DFT (r2SCAN) predicts that CrAlSi₂ (Cmcm) has a shear modulus of 85 GPa and a Young's modulus of 212 GPa.
r2SCAN+rVV10 gives LaBiZnO₄ (Pca2₁) an energy of formation of -2.26 eV/atom.
r2SCAN+U predicts that LiCu₃O₄ (C2/m) has a largest atomic moment of 0.65 μB, a magnetisation of 0.00 T and a lead of parallel spins over the best other order of -145 meV per magnetic atom.
DFT (r2SCAN) gives TbZrVO6 (P2/c) a density of 6.10 g/cm³ and an energy above competing phases of 36 meV/atom.
DFT (r2SCAN) gives rock-salt ScAs a volume of 20.5 Å³/atom. When ScAs (Fm-3m) is measured, the volume is 20.39 Å³/atom (diffraction).
the learned potential PET-MAD, at its own relaxed structure and not DFT's predicts that GaO (Pbca) has a volume in a learned potential, at its own relaxed structure of 14.32 Å³ per atom, a formation energy in a learned potential, at its own relaxed structures of -1.745 eV per atom and an energy above rivals in a learned potential, at its own relaxed structures of -2 meV per atom.
r2SCAN+rVV10 gives Ni₂ZrS₄ (P6₃/mmc) a net moment of 0.00 μB/atom.
r2SCAN+rVV10 gives ZrTaVO₇ (P2₁/m) a volume of 14.7 Å³/atom.
PBEsol+DMFT at 600 K with a fixed double counting, paramagnetic gives Fe₃PdSb₄ (P6₃/mmc) (double counting: fixed, kelvin: 600) a paramagnet's gap by DMFT of 0.0 eV, a mass enhancement by DMFT of 3.38, an electronic heat capacity coefficient γ by DMFT, per formula unit of 133.6 mJ/(mol K²), a paramagnet's largest lasting local moment along one axis by DMFT of 1.44 μB and a largest instantaneous local moment along one axis by DMFT of 2.17 μB.
r2SCAN+rVV10 predicts that CuAuSe (P2₁) (treated as non-magnetic) has a density of 9.32 g/cm³, a cohesive energy of 3.59 eV/atom and a states at Fermi level of 0.01 per eV per atom.
DFT (r2SCAN) gives SrSnO (P4/nmm) (remark: the magnetic order is undecided) a net moment of 0.07 μB/atom.
r2SCAN+rVV10 gives GeTa₂O₇ (Pnma) an energy of formation of -2.71 eV/atom.
r2SCAN+rVV10 gives Fe2PdS4 (P-1) an energy of formation of -0.44 eV/atom.
DFT (r2SCAN) predicts that LaPtIn (P-62m) has a volume of 24.0 Å³/atom.
DFT (r2SCAN) predicts that MgZnS₂ (Pnma) has a density of 3.46 g/cm³ and a cohesive energy of 3.45 eV/atom.
DFT (r2SCAN) gives Nb₅Fe₄Pd (C2/m) a net moment of 0.64 μB/atom.
DFT (r2SCAN) predicts that BaAg₃P (P6₃/mmc) has a volume of 24.7 Å³/atom.
DFT (r2SCAN) predicts that Rb₂B₄O₇ (P-1) has an energy of formation of -2.56 eV/atom.
r2SCAN+rVV10 predicts that Na₄LiV₂MnH₁₂ (P4/mmm) has a volume of 10.2 Å³/atom.
hybrid DFT (HSE06) predicts that B₈O₃S₆ (P321) has a calculated band gap of 3.90 eV.
DFT (r2SCAN) predicts that V₁₂Cu₆Si₁₁ (C2/c) (treated as non-magnetic) has a density of 5.93 g/cm³, a cohesive energy of 4.93 eV/atom and a states at Fermi level of 0.617 per eV per atom.
r2SCAN+rVV10 predicts that RhVS₃ (R3c) has an energy of formation of -0.90 eV/atom.
r2SCAN+rVV10 predicts that Co₂Ni (P-3m1) has a lowest optical vibration at Γ of 126 cm⁻¹ and a highest vibration at Γ, without the longitudinal shift of 272 cm⁻¹.
DFT (r2SCAN) gives SrTi₃Ag₅ (Cmcm) a density of 7.00 g/cm³, an energy above competing phases of 21 meV/atom, a cohesive energy of 3.47 eV/atom and a states at Fermi level of 0.37 per eV per atom.